DFT results

GGA-PBEsol gives trigonal AlLiRbCsH6 (P3m1, no. 156) a total (electronic + ionic) dielectric constant of 8.0.
OFR2 predicts that tetragonal ZnAu2Zr (P4/mmm, no. 123) has a mean atomic volume of 17.2 Å³ per atom.
EAM (force field) predicts that monoclinic AlAu3Ag (Cm, no. 8) (remark: doubtful: it relaxed to a cell whose proportions differ from the given one's by over 8%) has a mean atomic volume of 16.9 Å³ per atom.
GGA-PBEsol gives InAlPBi (Pmc21) a calculated electronic band gap of 0.00 eV.
LDA predicts that monoclinic GaCdAgSe3 (Cm, no. 8) (remark: doubtful: it includes the strain energy of another functional's geometry) has a ΔE_f of -0.40 eV per atom.
GGA-PBEsol gives trigonal Al3NPAs (P3m1, no. 156) a lowest optical-branch frequency at the BZ center (negative for an imaginary mode) of 74.57 cm⁻¹.
GGA-PBEsol predicts that tetragonal Al6Cu2NiCoIr2 (I4mm, no. 107) has a bulk elastic modulus of 182 GPa.
PET-OMat-S (machine-learned potential) gives tetragonal ordered W1.5Mo1.5Al (P-4m2, no. 115) a ΔE_f of 0.08 eV per atom.
optPBE-vdW predicts that tetragonal PbGe9 (I-4m2, no. 119) has a mean atomic volume of 26.0 Å³ per atom.
PET-OMat-S (machine-learned potential) predicts that Co4In3Ge (Pmmm) has a Debye temperature from elastic constants of 298.2 K.
r²SCAN predicts that tetragonal AuV8 (I4/mmm, no. 139) ((001) in-plane biaxial strain of +1%) has a lowest optical-branch frequency at the BZ center (negative for an imaginary mode) of 111.7 cm⁻¹.
HSE gives GeSe2 (P41212) a mean atomic volume of 28.4 Å³ per atom.
PBEsol+D3(BJ) gives CuF3 (C2/m) a maximum local spin moment of 0.147 μ_B.
r2SCAN+rVV10 predicts that tetragonal Pt2FeV (P4/mmm, no. 123) (remark: doubtful) has a mean atomic volume of 14.0 Å³ per atom.
GGA-PBEsol predicts that pyrite-type SiN2 has a bulk elastic modulus of 339 GPa. In experiments on it, the bulk modulus is 354 GPa.
HSE predicts that Nb4CN3 (P2/m) has a ΔE_f of -1.11 eV per atom.
HSE predicts that tetragonal ZnCa4O5 (I4, no. 79) has a mean atomic volume of 13.1 Å³ per atom.
MACE-MPA-0 (machine-learned potential) gives orthorhombic Ga2SiO5 (Cmcm, no. 63) a mean atomic volume of 10.3 Å³ per atom.
PET-MAD-S 1.6 (machine-learned potential) predicts that tetragonal AlBP2 (P-4m2, no. 115) has a mean atomic volume of 15.8 Å³ per atom.
HLE17 gives tetragonal ordered CsLiSe0.5Te0.5 (P4mm, no. 99) an effective mass of electrons of 0.58 m_e.
PET-OMAD-S+D3(BJ) (machine-learned potential) gives monoclinic P2SSe2 (C2/m, no. 12) (remark: doubtful: it relaxed to a cell whose proportions differ from the given one's by over 8%) a G_H of 33.81 GPa, a polycrystalline Young's modulus (Hill) of 80.43 GPa and a Poisson's ratio from the Hill-averaged bulk and shear moduli of 0.190.
r²SCAN predicts that tetragonal ZnTiZr (I4mm, no. 107) has a mean atomic volume of 18.2 Å³ per atom.
r²SCAN gives YZr2Au (P4mm) a ΔE_f of -0.35 eV per atom.
HSE gives rhombohedral CsIO3 (R3m, no. 160) (in the unit cell of RbIO3) a lowest optical-branch frequency at the BZ center (negative for an imaginary mode) of 85.76 cm⁻¹.